Calculated properties

Formula; Space group; Case; Theory; Remark; Result; observed
RuNiAl2; Fm-3m; -; PBE; -; "elastic constant C44 114.4 GPa; Poisson's ratio (Hill average) 0.297; longitudinal speed of sound in a polycrystal 6.534 km/s; transverse speed of sound in a polycrystal 3.513 km/s; elastic Debye temperature 499.0 K"; -
Rb2CuMnF6; Fm-3m; -; r²SCAN; -; largest spin moment on one atom 4.400 μB; -
Ni4N; P-43m; +1% biaxial strain in the (001) plane; PET-OMAD-S (machine-learned potential); -; volume 10.4 Å³ per atom; -
WMo3S8; Pmm2; -; LDA; -; hole mass (harmonic mean over directions) 0.762 m_e; -
SnCSi14; P-42m; -; SCAN; doubtful: it includes the strain energy of another functional's geometry; energy of formation 0.11 eV per atom; -
3R-CaSi2; -; started as R-3m (form 1); PBEsol; -; resistivity times mean free path, ρλ (along c) 35.05 10⁻¹⁶ Ω m²; -
Sr2HfTiO6; I4/m; -; PBE; doubtful; mean electron mass 0.80 electron masses; -
PbZrO3; Amm2; -; r²SCAN; -; energy of formation -2.76 eV per atom; -
GaBAsSb; R3m; -; r²SCAN; doubtful: it includes the strain energy of another functional's geometry; energy of formation 0.24 eV per atom; -
wurtzite BeO; -; +0.5% biaxial strain in the (0001) plane; LDA; -; volume 6.7 Å³ per atom; unstrained BeO (P63mc): volume = 6.90 Å³/atom (diffraction)
Mn3Co3Ga2; R-3m; -1.2% biaxial strain in the (0001) plane; PBE; doubtful; "lattice constant a 4.031 Å; lattice constant c 20.47 Å; density 8.320 g/cm³; mean distance to the nearest neighbour 2.459 Å; shortest distance from Co to its first shell of neighbours 2.442 Å; longest distance from Co to its first shell of neighbours 2.542 Å"; -
InSbSeTe2; -; ultrathin sheet; revPBE; -; lowest optical phonon at the zone centre (negative if imaginary) 20.77 cm⁻¹; -
Pt6Ge2Si; P-62m; +1% uniaxial strain along [1-100]; SevenNet-0 (machine-learned potential); -; "energy relative to the unstrained cell -0.474 meV/atom; uniaxial stress, positive in tension -0.111 GPa"; -
BaPbF2I2; R-3m; -; SevenNet-0 (machine-learned potential); -; elastic constant C44 3.98 GPa; -
GaS; -; ultrathin sheet, +2.4% biaxial strain in its plane; HSE06@PBE; -; ionization potential 6.60 eV; -
Ti2VCu3; P3m1; at 4 GPa; WC; -; calculated band gap 0.00 eV; -
VSSe; -; ultrathin sheet, on the lattice of MoSSe; PBE; -; largest spin moment on one atom 0.901 μB; -
hexagonal FeGe; P6/mmm; spins ferromagnetic; TPSS; -; volume 14.1 Å³ per atom; FeGe (P213): volume = 12.89 Å³/atom (diffraction)
B2 MgAg; Pm-3m; at 4 GPa; PBEsol; -; volume 16.8 Å³ per atom; MgAg (Pm-3m) at ambient pressure: volume = 18.16 Å³/atom (diffraction)
Sr2ZrOsO6; P4/mmm; -; PBEsol; -; "density 7.065 g/cm³; mean distance to the nearest neighbour 2.160 Å; lattice constant a 4.004 Å; lattice constant c 8.102 Å; mean distance from the Os site to its 6 nearest neighbours 1.997 Å"; -
Sb4Se3Te3; Pm; -2% uniaxial strain along [100]; PBE+D3(BJ); -; volume 29.1 Å³ per atom; -
ReO3-type WO3; -; -1% uniaxial strain along [110]; PET-OMAD-S (machine-learned potential); without LO-TO splitting; top optical phonon 597 cm⁻¹; -
bcc Au; -; -; LDA; -; mean Fermi velocity 14.14 10⁵ m/s; -
MgZnO2; R-3m; -; revPBE; doubtful: it includes the strain energy of another functional's geometry; energy of formation -1.85 eV per atom; -